β-Si3N4(0001) slab, 7.3 Å film by r²SCAN => ionization potential 6.00 eV
tetragonal WGeSi(110) slab in I4mm, No. 107, 11.5 Å film by MACE-MPA-0 (machine-learned potential) => surface energy per unit area 1.50 J m-2
LaY2 in P-6m2, (11-20) surface, 5.4 Å film by PBEsol => work function Φ 2.92 eV
trigonal Zr3CN2 in P-3m1, No. 164 by PBEsol => E_form -1.65 eV/atom
monoclinic SnSSe in P2/m, No. 10, 2D slab, 3 layers by PBE+D3(BJ) => ionization potential 6.08 eV
AuAg3, (111)-cut slab, about 10 Å thick, with Zn for the outermost Ag by PBE => mean nearest-neighbor separation 2.830 Å, thickness between the outermost atoms 7.307 Å, dNN between a substituted site and the rest of the film 2.772 Å
griceite (LiF), neutral Li_i defect, 54-atom cell, Li-rich by r²SCAN (remark: doubtful: it includes the strain energy of another functional's geometry) => defect formation energy 5.79 eV
trigonal ZrTa2C3(11-20) slab in P-3m1, No. 164, 9.6 Å film by PBEsol => surface energy per unit area 3.59 J m-2
cubic RuRhAgAl in F-43m, No. 216, neutral Al_Ru defect, 32-atom cell by r²SCAN => N(E) within ~0.4 eV of EF 0.885 states/eV per atom
hexagonal IrCu(11-20) slab in P-6m2, No. 187, 8.0 Å film by PBE => work function Φ 4.60 eV
tetragonal LaIrSi3 in I4mm, No. 107, Ge_Si defect (5-fold site), 1 in 15 by PBEsol => substitutional energy 0.21 eV
trigonal RhCo2(10-10) slab in P-3m1, No. 164, 11.3 Å film by RPBE (remark: doubtful: it includes the strain energy of another functional's geometry) => surface energy per unit area 1.99 J m-2
monoclinic Zn3STe2 in Cm, No. 8 by PET-MAD-S 1.6 (machine-learned potential) => volume 25.3 A^3/atom
rhombohedral Li2ZrTeO6 in R3, No. 146, Mn_Li defect (site 2 of 2), 1 in 8 by LAK (remark: doubtful: the moment doesn't fit the electron count, so bands are partly filled on this k-mesh) => total magnetic moment per cell 0.894 Bohr magnetons, maximum spin magnetic moment on a single atom 0.897 Bohr magnetons
famatinite-type Ga3AlAs4 by PBEsol => lattice parameter a 5.689 Å, c 11.38 Å
hexagonal ScBC in P6_3/mmc, No. 194, neutral C_i defect, 24-atom cell, from the pure elements by r²SCAN => defect formation energy 5.69 eV
monoclinic HfZrTi2S8 in P2/m, No. 10, Cl_S defect (site 3 of 4), 12.5% Cl by PBE+D3(BJ) => lattice parameter a 6.005 Å, cell length b 3.471 Å, c 11.41 Å, avg. dopant–NN distance (3 neighbors) 2.611 Å, relative change in volume per atom -0.396 %
PdPt3 in Pm-3m by PBE => lattice parameter a 3.958 Å
trigonal MgZn2S3 in P3m1, No. 156, neutral v_Mg defect (site 1 of 2), 36-atom cell by PBEsol => average displacement of first-nearest-neighbor atoms away from the defect site -0.139 Å, max. displacement of host atoms 0.171 Å
rhombohedral Sb2S3 in R-3m, No. 166, neutral v_S defect (6-fold site), 35-atom cell by PBE+D3(BJ) => average displacement of first-nearest-neighbor atoms away from the defect site -0.240 Å, max. displacement of host atoms 0.316 Å
tetragonal Co5Pt4Pd in P4/mmm, No. 123 by PBE => N(E) within ~0.4 eV of EF 1.132 states/eV per atom, spin polarization near the Fermi level -63.51 %, maximum spin magnetic moment on a single atom 1.946 Bohr magnetons
rhombohedral GaAlNP in R3m, No. 160, neutral N_P defect, 52-atom cell by PBEsol => average displacement of first-nearest-neighbor atoms away from the defect site -0.281 Å, max. displacement of host atoms 0.299 Å
HfSeTe in P-6m2, Ta substituting for Hf (next to 6 Se), 1 in 8 by rev-vdW-DF2 => substitutional energy 1.71 eV
NbW in Cmmm, (010) surface, 15.9 Å film by r²SCAN => work function Φ 4.64 eV
tetragonal CdZnS2 in P-4m2, No. 115 by PBEsol => volume 21.9 A^3/atom
tetragonal BaZn2As2 by PBEsol => volume 22.2 A^3/atom [expt.: BaZn2As2 (Pnma): volume 23.19 Å³/atom (diffraction)]
Hf3Zr2S10 in C2/m by PBE+D3(BJ) => E_form -1.68 eV/atom
orthorhombic LaSO in Cmce, No. 64, N_S defect, 12.5% N by AM05 => maximum spin magnetic moment on a single atom 0.433 Bohr magnetons
orthorhombic ZrTiO4(100) slab in Pmma, No. 51, 5.8 Å film by PBE => CBM depth below vacuum 4.15 eV
monoclinic Ga2Al6SiN7 in Pm, No. 6, far pair by PBEsol (remark: doubtful: the moment doesn't fit the electron count, so bands are partly filled on this k-mesh) => total magnetic moment per cell 0.737 Bohr magnetons, maximum spin magnetic moment on a single atom 0.074 Bohr magnetons
FeB-type HfSi in Pnma, neutral B interstitial, 32-atom cell by r²SCAN => max. displacement of host atoms 0.276 Å
rock-salt LiCl(110) slab in Fm-3m, No. 225, 10.7 Å film by SevenNet-0 (machine-learned potential) => surface energy per unit area 0.31 J m-2